First-principles data

crystal; space group; system; functional; remark; result; observed
Hf2 Se2 Te4 Ti1; -; As substitutional on Te (As_{Te}) (next to 3 Hf) in a sheet, 1 in 12; GGA-PBEsol; -; E_vac − EF 5.08 eV; -
Ir8 Mn1; I4/mmm, #139; Fe substitutional on Ir (Fe_{Ir}) (next to 10 Ir and 2 Mn), 1 in 24; r²SCAN; -; "mean density of states in a window of roughly ±0.4 eV centred on EF 0.850 states/eV per atom; spin polarization P close to the Fermi level 7.96 %; largest on-site spin moment 3.480 μ_B"; -
Mn3 Rh2 Se8; C2/m, #12; -; TM; not the ground state; largest on-site spin moment 4.251 μ_B; -
Al3 As5 In5 P3; Pm, #6; Sb substitutional on As (Sb_{As}) (site 5 of 5), 1 in 10; r²SCAN+SOC; doubtful: it includes the strain energy of another functional's geometry; substitutional energy 0.73 eV; -
Hf2 Pd1 Si2; Immm, #71; -; SevenNet-l3i5 (machine-learned potential); -; atomic volume 16.7 Å^3/atom; -
Bi2TeSeS; C2/m; -; HSE06+D3; -; atomic volume 29.9 Å^3/atom; -
Ag2 Se1 Te2(010) slab; C2/m, #12; 8.2 Å film; LDA; -; E_vac − EF 5.25 eV; -
Sr3SiO; Imma; -; MACE-MPA-0 (machine-learned potential); -; formation enthalpy -1.38 eV/atom; -
3R-MoS2; R3m; Bi substituting for Mo, 1 in 12; r²SCAN+D3(BJ); -; "length of lattice vector a 3.249 Å; lattice parameter c 18.27 Å; mean dopant-site bond length (CN = 6) 2.664 Å; relative variation of the volume per atom 3.806 %"; -
Hg1 Mg2 Se3(010) slab; Cc, #9; 19.1 Å film; LDA; -; E_vac − E_CBM 4.76 eV; -
Li3MoO3F3; R3; neutral O vacancy, 40-atom cell; r²SCAN; -; greatest distance moved by any host atom 0.296 Å; -
Co1 Si2 W1 Zr1; I4̄m2, #119; neutral Si vacancy (V_{Si}), 25-atom cell; r²SCAN; -; "mean density of states in a window of roughly ±0.4 eV centred on EF 0.689 states/eV per atom; spin polarization P close to the Fermi level -11.74 %; net spin magnetic moment per cell 5.136 μ_B; largest on-site spin moment 1.102 μ_B"; -
Ag7 Au5; Pmm2, #25; neutral Ag vacancy (V_{Ag}) (site 4 of 5), 36-atom cell; r²SCAN+SOC; -; mean density of states in a window of roughly ±0.4 eV centred on EF 0.273 states/eV per atom; -
Ga6 Pt1 Sr1; P4/mmm, #123; neutral Pt vacancy (V_{Pt}), 32-atom cell, from the pure elements; HSE; doubtful: it includes the strain energy of another functional's geometry; defect formation energy 3.11 eV; -
Lu2Sc4Al2N; I4/mmm; -; GGA-PBEsol; -; atomic volume 19.7 Å^3/atom; -
Au3 Cu2 Ge1; P4/mmm, #123; Sb substitutional on Ge (Sb_{Ge}), 1 in 4; HISS; doubtful; mean density of states in a window of roughly ±0.4 eV centred on EF 0.282 states/eV per atom; -
Pt2 S2 Se4 Ta1; Cm, #8; -; rVV10; -; mean density of states in a window of roughly ±0.4 eV centred on EF 0.390 states/eV per atom; -
Re6 Si1 Ta3 V2; Cmmm, #65; -; PET-MAD-S 1.6 (machine-learned potential); -; "transverse acoustic velocity vT in polycrystalline form 2.475 km s⁻¹; θD from the mean sound velocity 333.8 K"; -
Zr2MoCu; Fm-3m; V substituting for Mo, 1 in 8; GGA-PBEsol; doubtful; substitutional energy 0.48 eV; -
Ge3 Si3 Ta2 W1(001) slab; C2, #5; 19.8 Å film; OFR2; doubtful: it includes the strain energy of another functional's geometry; surface energy 1.94 J m⁻²; -
Ge1 Hg1 S1(112̄0) slab; P3m1, #156; 8.9 Å film; HSE; -; calculated bandgap 1.06 eV; -
Mo1 N1 Ti1; I4₁md, #109; -; WC; -; calculated bandgap 0.00 eV; -
Bi1 Se3 Si1; R3̄, #148; In substitutional on Si (In_{Si}), 1 in 6; SCAN+rVV10; doubtful: it includes the strain energy of another functional's geometry; substitutional energy 0.77 eV; -
N4 Ta2 Zr1; Cmcm, #63; As substitutional on N (As_{N}) (next to 4 Ta), 12.5% As; r²SCAN+D3(BJ); -; mean density of states in a window of roughly ±0.4 eV centred on EF 0.157 states/eV per atom; -
B2 Fe5 Si1; I4/mcm, #140; Cd substitutional on Si (Cd_{Si}), 1 in 4; PBEsol+DMFT; -; "highest long-lived on-site d-electron moment in the paramagnetic (PM) phase 1.352 μ_B; maximum short-time (τ = 0) d-shell moment 2.119 μ_B"; -
stannite Cu2CdSiTe4; I-42m; (100) surface, 12.2 Å film; r²SCAN; doubtful: it includes the strain energy of another functional's geometry; surface energy 0.65 J m⁻²; -
Li1 Na1 O4 Se1(100) slab; I4̄, #82; 13.2 Å film; HSE; -; ionisation energy 8.71 eV; -
B1 Mg2; P3̄m1, #164; -; HSE; -; mean density of states in a window of roughly ±0.2 eV centred on EF 0.236 states/eV per atom; -
Ti2NbAl3; P-3m1; (10-10) surface, 7.8 Å film; r²SCAN; -; mean density of states in a window of roughly ±0.2 eV centred on EF 0.826 states/eV per atom; -
La2S3; C2/m; -; GGA-PBEsol; -; atomic volume 30.6 Å^3/atom; La2S3 (Pnma): volume = 25.78 Å³/atom (diffraction)
Bi1 K1 P2 S6; P2₁, #4; neutral Bi vacancy (V_{Bi}), 40-atom cell, from the pure elements; GGA-PBEsol; -; defect formation energy 3.77 eV; -
La3 N2 S1(112̄0) slab; P3̄m1, #164; 5.7 Å film; GGA-PBEsol; -; mean density of states in a window of roughly ±0.2 eV centred on EF 0.488 states/eV per atom; -